First-principles data

- tetragonal NbAs (I4$_1$md, tetragonal): DFT (PBEsol) mean atomic volume 17.2 Å3/atom [expt.: volume 17.39 Å³/atom (diffraction)]
- triclinic Au$_2$MgSiSeTe$_3$ (P1, triclinic): PET-MAD-S 1.6 (machine-learned potential) mean atomic volume 30.3 Å3/atom